Computed values

According to PET-OMAD-S (machine-learned potential), ScGaAl in P-6m2 (remark: without LO-TO splitting) has a maximum zone-center phonon frequency (no LO-TO splitting) of 337 cm-1.
At the DFT-r2SCAN level, As₂BeMgP₂Sn₂ in P1 (ε_biax = +1% in the (001) plane) (remark: without LO-TO splitting) shows a maximum zone-center phonon frequency (no LO-TO splitting) of 508 cm-1.
At the DFT-HSE06 level, GaLiSSe in I2₁2₁2₁ (+1.5% biaxial strain parallel to (001), zero out-of-plane strain) (remark: without LO-TO splitting) shows a maximum zone-center phonon frequency (no LO-TO splitting) of 336 cm-1.
At the SevenNet-0 (machine-learned potential) level, Nb₂S₆Sr in C2/m (remark: without LO-TO splitting) shows a maximum zone-center phonon frequency (no LO-TO splitting) of 463 cm-1.
According to DFT-r2SCAN, As₃Ga₂In in Pmm2 (remark: without LO-TO splitting) has a maximum zone-center phonon frequency (no LO-TO splitting) of 263 cm-1.
According to SevenNet-l3i5 (machine-learned potential), CaCu2AgZn2 in P-3m1 (remark: without LO-TO splitting) has a maximum zone-center phonon frequency (no LO-TO splitting) of 195 cm-1.
According to DFT-HSE06, scheelite-type calcium molybdate (remark: without LO-TO splitting) has a maximum zone-center phonon frequency (no LO-TO splitting) of 927 cm-1. In experiments on CaMoO4 (I41/a), the highest zone-centre phonon is 877 cm⁻¹ (Raman spectroscopy).
At the DFT-PBEsol level, Al₂PSb in I4̄2d (remark: without LO-TO splitting) shows a maximum zone-center phonon frequency (no LO-TO splitting) of 418 cm-1.
At the DFT-r2SCAN level, ThCr2Si2-type LaCo2P2 in I4/mmm (at 6 GPa) (remark: without LO-TO splitting) shows a maximum zone-center phonon frequency (no LO-TO splitting) of 395 cm-1. In the lab, LaCo2P2 (I4/mmm) at ambient pressure shows a highest zone-centre phonon of 347.6 cm⁻¹ (single crystal, Raman).
According to DFT-PBEsol, Cs2KRbAu4Se4 in Imm2 (-1% uniaxial strain along [100]) (remark: without LO-TO splitting) has a maximum zone-center phonon frequency (no LO-TO splitting) of 235 cm-1.
At the DFT-PBEsol level, Br₃I₂NaTl₄ in C2/m (remark: without LO-TO splitting) shows a maximum zone-center phonon frequency (no LO-TO splitting) of 179 cm-1.
According to DFT-r2SCAN, Ba₂FN₂ in C2/c (+2% biaxial strain parallel to (001), zero out-of-plane strain) (remark: without LO-TO splitting) has a maximum zone-center phonon frequency (no LO-TO splitting) of 1299 cm-1.
According to r2SCAN+D3(BJ), KAgF2 in P63/mmc (remark: without LO-TO splitting) has a maximum zone-center phonon frequency (no LO-TO splitting) of 359 cm-1.
According to PET-OMat-S (machine-learned potential), MnPt₅ in Cmmm (ε_biax = -2% in the (010) plane) (remark: without LO-TO splitting) has a maximum zone-center phonon frequency (no LO-TO splitting) of 208 cm-1.
At the DFT-PBEsol level, Au₂InSb in Pm (uniaxial strain ∥ [010]: -1.5%) (remark: without LO-TO splitting) shows a maximum zone-center phonon frequency (no LO-TO splitting) of 142 cm-1.
According to DFT-r2SCAN, Al₂BaGa₂O₈Sr in P3̄ (ε_biax = +0.5% in the (0001) plane) (remark: without LO-TO splitting) has a maximum zone-center phonon frequency (no LO-TO splitting) of 909 cm-1.
According to DFT-PBEsol, BeCdSeTe in Pmm2 (uniaxial strain ∥ [001]: +1.5%) (remark: without LO-TO splitting) has a maximum zone-center phonon frequency (no LO-TO splitting) of 469 cm-1.
At the DFT-PBEsol level, Ir₇W in Fm3̄m (remark: without LO-TO splitting) shows a maximum zone-center phonon frequency (no LO-TO splitting) of 200 cm-1.
At the HSE12 level, CsCuNa₄O₂Se in P4/mmm (remark: without LO-TO splitting) shows a maximum zone-center phonon frequency (no LO-TO splitting) of 663 cm-1.
According to Stillinger-Weber (force field), HgSSeZn in Cc (uniaxial strain ∥ [010]: +1.2%) (remark: without LO-TO splitting) has a maximum zone-center phonon frequency (no LO-TO splitting) of 431 cm-1.
According to DFT-r2SCAN, CaO₆SeSi in P312 (remark: without LO-TO splitting) has a maximum zone-center phonon frequency (no LO-TO splitting) of 789 cm-1.
At the DFT-r2SCAN level, AlGa₄Sb₅ in I4̄ (remark: without LO-TO splitting) shows a maximum zone-center phonon frequency (no LO-TO splitting) of 305 cm-1.
According to DFT-PBEsol, Ti6In2O in P-3m1 (remark: without LO-TO splitting) has a maximum zone-center phonon frequency (no LO-TO splitting) of 477 cm-1.
At the DFT-PBEsol level, BrCs₄IO in I4mm (remark: without LO-TO splitting) shows a maximum zone-center phonon frequency (no LO-TO splitting) of 206 cm-1.